DFT (PBEsol) predicts that Zr2AgIn (P4/mmm) has a Debye temperature Θ_D from the average sound velocity of 289.0 K.
r2SCAN+D3(BJ) gives RaSrMgMoO6 (#216) an effective mass of electrons of 1.11 m₀.
DFT-LDA predicts that Y2ScAl6 (#191) (in the Y2ScGa6 lattice) (remark: doubtful) has an average DOS within approximately ±0.2 eV of the Fermi level of 0.547 states/eV per atom.
BEEF-vdW predicts that MgThBr6 (#162) has a C33 of 52.98 GPa, a C44 of 1.51 GPa, a highest Gamma-point phonon wavenumber of the calculated cell of 271.1 cm-1 and a ν_VRH of 0.298.
HSE06 hybrid DFT predicts that Cd2BeSeTe2 (Imm2) has a calculated energy band gap of 1.73 eV.
rigid-ion Morse (force field) predicts that Sc2ZnSnO6 (#146) (under uniaxial strain of -1% in the [0001] direction) has a V/N of 11.4 Å3/atom.
r2SCAN meta-GGA gives ZrTi3Ag2Cu2 (I4mm) a ΔE_f of -0.07 eV per atom.
PET-OMAD-S (machine-learned potential) predicts that Zr3Pb (P63/mmc) (remark: doubtful: the cell is unstable against strain in DFT) has a C11 of 88.44 GPa, a C12 of 146.0 GPa, a C13 of 65.84 GPa, a C33 of 172.7 GPa and a C44 of 29.48 GPa.
SOGGA11 gives diniobium pentoxide (Nb2O5) (#12) (+1.6% strain along the [100] axis, no transverse cell relaxation) (remark: doubtful: it relaxed to a cell whose proportions differ from the given one's by over 8%) a static k value of 178.4. As measured, unstrained Nb2O5 (amorphous) has a static permittivity of 41.4 (ac value).
PET-OMAD-S (machine-learned potential) gives Ca5S4Se (I4/mmm) a C44 of 31.00 GPa, a ν_VRH of 0.229, a polycrystalline longitudinal elastic wave velocity v_l of 6.108 km s⁻¹, a shear sound speed (polycrystalline) of 3.621 km s⁻¹ and a Debye temperature Θ_D from the average sound velocity of 420.4 K.
mBEEF gives PdCu3 (R-3m) a V/N of 12.3 Å3/atom. As measured, PdCu3 (P4/mmm) has a volume of 12.50 Å³/atom (diffraction).
HSE06 hybrid DFT predicts that Ta5V (#123) (under uniaxial strain of +1.5% in the [110] direction) has a V/N of 17.4 Å3/atom.
HSE06 hybrid DFT gives Mg3InN3 (#123) a frequency of the lowest Γ-point optical mode (negative values denote imaginary frequencies) of 102.4 cm-1.
r2SCAN meta-GGA gives SrYAgS2Se (Cmcm) (remark: without LO-TO splitting) a top zone-centre optical mode of 277 cm-1.
r2SCAN meta-GGA gives hexagonal-diamond germanium (under uniaxial strain of +1.5% in the [1-100] direction) a mean ε_trans of -0.252 %.
PBEsol on HSE06 bands with spin–orbit coupling predicts that AlBP2 (#156) (under uniaxial strain of +1% in the [11-20] direction) (remark: doubtful) has an average μ_e perpendicular to the stress direction at T = 300 K of 733.5 cm²/(V s).
DFT (PBEsol) gives Ca3NF3 (Pm-3m) a V/N of 15.4 Å3/atom.
DFT (PBEsol) gives MgFe2O3 (#71) a ΔE_f of -1.49 eV per atom.
rVV10 predicts that GeSb2STe3 (#160) has a V/N of 30.6 Å3/atom.
r2SCAN meta-GGA gives Cs2RbKH4 (#65) a density of 2.808 g cm⁻³, a mean distance to the closest neighbouring atom of 3.049 Å, an a of 8.697 Å, a unit-cell parameter b of 12.34 Å, a lattice parameter c of 4.345 Å and an avg. distance from Rb to its 6 NNs of 3.127 Å.
PET-OMat-S (machine-learned potential) gives La2Mn2O3S2 (#139) (remark: not the ground state) a VRH shear modulus G of 40.48 GPa, a Young's modulus E in the Hill approximation of 103.7 GPa, a C11 of 172.8 GPa, a C12 of 76.14 GPa, a C13 of 43.28 GPa and a C33 of 90.59 GPa.
HSE06+D3(BJ) predicts that Hf2SSe2Te (P3m1) (remark: without LO-TO splitting) has a top zone-centre optical mode of 311 cm-1.
PET-OMat-S (machine-learned potential) predicts that CaNiAuSi2 (#119) has a C44 of 49.14 GPa, a ν_VRH of 0.318, a polycrystalline longitudinal elastic wave velocity v_l of 4.845 km s⁻¹, a shear sound speed (polycrystalline) of 2.505 km s⁻¹ and a Debye temperature Θ_D from the average sound velocity of 323.3 K.
optB88-vdW predicts that ordered Ti0.75Hf0.25 (#194) has an average DOS within approximately ±0.4 eV of the Fermi level of 1.290 states/eV per atom.
r2SCAN meta-GGA gives MnGa2Al6 (#189) an average DOS within approximately ±0.2 eV of the Fermi level of 0.320 states/eV per atom.
r2SCAN meta-GGA gives copper trifluoride (CuF3) (#182) ((10-10)-plane biaxial strain: -2%) a V/N of 10.4 Å3/atom.
MACE-MPA-0 (machine-learned potential) predicts that Ba2ZnAsSb (P21/m) has a bulk modulus B of 28 GPa.
HSE06 hybrid DFT predicts that RbSnH2 (#5) has a ΔE_f of -0.10 eV per atom.
r2SCAN meta-GGA predicts that TaTi3C2N2 (#139) has a V/N of 10.1 Å3/atom.
SevenNet-l3i5+D3(BJ) (machine-learned potential) gives LiGaSeS (#24) a VRH shear modulus G of 18.01 GPa, a Young's modulus E in the Hill approximation of 47.43 GPa, a highest Gamma-point phonon wavenumber of the calculated cell of 401.1 cm-1, a mixing energy relative to LiGaS2 and LiGaSe2 in the I-42d structure of 3.351 meV per atom, a ν_VRH of 0.317 and a polycrystalline longitudinal elastic wave velocity v_l of 4.248 km s⁻¹.
HSE06 hybrid DFT gives VW (#227) ((111)-plane biaxial strain: -0.75%) (remark: without LO-TO splitting) a top zone-centre optical mode of 309 cm-1.
rVV10 gives LaYAuPd (#216) a V/N of 24.9 Å3/atom.